DFT results

crystal	space group	observed	theory	ΔEf [eV atom⁻¹]
NbKO₃	C2/m	NbKO3 (orthorhombic perovskite, Amm2): formation enthalpy = -1336 kJ/mol (powder, 298 K, oxide melt solution calorimetry with thermochemical cycle)	r²SCAN+D3(BJ)-ATM	-2.7
Heusler SnAg₂Li	-	-	r²SCAN+rVV10	-0.2
ordered In₀.₅Al₀.₅Sb₀.₅As₁.₅	Imm2	-	PET-OMAD-S (machine-learned potential)	0.0
VGaMg₂P₄	I4̄	-	DFT-PBEsol	-0.3